- V7W6 (R-3m), (10-11) surface, 8.4 Å film: SG4 computed band gap 0.00 eV
- La8PdSn2, (001) film, ~13 Å thick, indexed on the ordered crystal's axes: rMS-RPBEl average DOS within approximately ±0.2 eV of the Fermi level 1.018 states/eV per atom
- ZrS2 (R-3m), sheet, 2L: r2SCAN+D3(BJ) valence band maximum below the vacuum level 6.77 eV; vs experimental value: ZrS2 (P-3m1): ionisation energy 6.9 eV (single crystal, (001) face, photoemission threshold)
- Ga6P3As2Sb (Pm), neutral vacant gallium site (Va_Ga) (site 1 of 6), supercell size: 24 atoms: BEEF-vdW (remark: doubtful) total magnetization of the cell 0.919 μ_B